crystal & symmetry & theory & remark & result & experiment \\
\hline
Ca$_4$Ag$_2$Au$_5$ & No. 10 & r2SCAN & - & cell volume per atom 23.3 Å³/atom & - \\
calcium-ferrite-type CaGa$_2$O$_4$ & - & r2SCAN & - & m*$_{DOS}$ (electrons) 0.32 m₀; N$_C$ (300 K) 4.6e+18 per cm³; energy difference between the first and second conduction bands 1.20 eV; hole effective mass m$_h$* 4.5 m₀; hole density-of-states effective mass 11 m₀; effective DOS N$_v$ (T = 300 K) 9.1e+20 per cm³ & - \\
HgBaRb2Cl6 & P21/c, monoclinic & r2SCAN+rVV10 & - & absolute value of eQV_zz/h at the barium nucleus 7.52 MHz; frequency of the uppermost Ba NQR line 4.17 MHz & - \\
Rb$_2$MgSnTe$_4$ & No. 121 & r2SCAN+rVV10 & - & conduction-band effective mass parallel to the ab plane 0.41 m₀; electron effective mass m$_e$* along the c direction 0.52 m₀ & - \\
InTeBr & No. 14 & r2SCAN+rVV10 & - & V$_{zz}$ at the In nucleus -5.48 ×10²¹ V/m²; η$_Q$(In) 0.44; absolute value of eQV_zz/h at the indium nucleus 102 MHz; frequency of the uppermost In NQR line 16.8 MHz; V$_{zz}$ at the Te nucleus -17.1 ×10²¹ V/m²; η$_Q$(Te) 0.54 & - \\
CeZrF$_7$ & No. 4 & r2SCAN+U & - & cell volume per atom 17.1 Å³/atom & volume = 16.54 Å³/atom (diffraction) \\
W$_4$SiB & No. 124 & r2SCAN & - & 5d-projected electron count per W site in the occupied bands 5.0; occupied W 5d band center relative to the Fermi level -3.43 eV; 3p-projected electron count per Si site in the occupied bands 2.8; occupied Si 3p band center relative to the Fermi level -5.61 eV; 2p-projected electron count per B site in the occupied bands 2.6; occupied B 2p band center relative to the Fermi level -4.88 eV & - \\
Ca$_8$Cu$_2$Al & No. 12 & r2SCAN & - & width of the photon-energy range with hyperbolic dispersion 0.00 eV; mean imaginary dielectric constant ε₂ due to interband transitions at wavelengths of 800 to 2500 nm 41 & - \\
Sc$_2$W$_3$Ge$_4$ & No. 14 & r2SCAN & - & density of states at the Fermi level with spin-orbit coupling 0.33 per eV per atom & - \\
Ba$_2$AgZn$_3$ & No. 69 & r2SCAN & - & reflectance at 450 nm 61 %; reflectance at 550 nm 68 %; reflectance at 633 nm 70 %; reflectance at 650 nm 70 % & - \\
AgLi2SiF8 & Cmmm, orthorhombic & r2SCAN & - & E$_f$ -2.82 eV/atom & - \\
PdBrCl3 & P1 & r2SCAN + SOC & - & valence-band spin splitting 5 meV; valence-band linear Rashba/Dresselhaus spin-splitting coefficient 0.09 eV Å; CB spin splitting 17 meV; conduction-band spin-splitting constant α 0.11 eV Å & - \\
ZrRu3Ga2 & P4/mmm & r2SCAN & - & mean Bader atomic volume of zirconium 12.2 Å3; mean Bader atomic volume of ruthenium 17.7 Å3; mean Bader atomic volume of gallium 11.7 Å3 & - \\
CaSc$_5$In$_3$ & No. 193 & r2SCAN & - & Sc–In nearest-neighbor distance 2.88 angstrom; distance between nearest calcium atoms 3.22 angstrom; distance between nearest scandium atoms 3.22 angstrom & - \\
Ho$_2$CuGe$_4$O$_{12}$ & No. 2 & r2SCAN & - & C$_{45}$ -12.0 GPa; C$_{46}$ 3.6 GPa; C$_{56}$ -1.3 GPa & - \\
CsNpV2O8 & C2/m & r2SCAN+U & - & magnetic moment on the neptunium atom 1.76 μB & - \\
Ru$_2$ZnAl$_3$ & No. 123 & r2SCAN & - & Ru 4d partial density of states at the Fermi level per eV per Ru atom 0.29; Zn 3d partial density of states at the Fermi level per eV per Zn atom 0.016; Al 3p partial density of states at the Fermi level per eV per Al atom 0.18 & - \\
ScZrPt$_6$ & No. 123 & r2SCAN & - & 3d-projected electron count per Sc site in the occupied bands 1.8; occupied Sc 3d band center relative to the Fermi level -3.19 eV; 4d-projected electron count per Zr site in the occupied bands 2.9; occupied Zr 4d band center relative to the Fermi level -3.73 eV; 5d-projected electron count per Pt site in the occupied bands 9.0; occupied Pt 5d band center relative to the Fermi level -3.49 eV & - \\
Ca$_3$Rh$_2$Au & No. 123 & r2SCAN & - & intraband plasma frequency 4.62 eV; rms electron group velocity at E$_F$ 6.71 ×10⁵ m/s; λ × ρ$_0$ 16.5 ×10⁻¹⁶ Ω m²; lowest plasma frequency ω$_p$ 4.07 eV; ħω_p (max) 4.87 eV; ρ$_{0λ}$ along the best axis 14.6 ×10⁻¹⁶ Ω m² & - \\
Cs$_2$SnI$_2$Br$_4$ & No. 139 & r2SCAN+rVV10 shifted to the HSE06 gap & - & refractive index in the long-wavelength limit 1.99; optical permittivity ε$_{opt}$ 3.95; optical constant n at 589 nm 2.21; birefringence in the long-wavelength limit 0.091; Δn(589 nm) 0.268; lowest photon energy with direct absorption coefficient α$_{dir}$ ≥ 1 μm⁻¹ 2.04 eV & - \\
Sr$_2$TiRh$_4$As$_3$ & No. 115 & r2SCAN & - & mean imaginary dielectric constant ε₂ due to interband transitions at wavelengths of 800 to 2500 nm 24 & - \\
RbPbTbBr$_6$ & No. 163 & HSE06 & 4f levels left out & theoretical smallest direct gap 5.07 eV & - \\
BaMgAu$_4$Ga$_2$ & No. 166 & r2SCAN & - & 4p-projected electron count per Ga site in the occupied bands 2.6; occupied Ga 4p band center relative to the Fermi level -3.30 eV & - \\
Ba2Pd3ZnSn4 & P-4m2 & r2SCAN & - & interband ε$_2$ at 3 eV 5.7; interband ε$_2$ at 5 eV 6.6 & - \\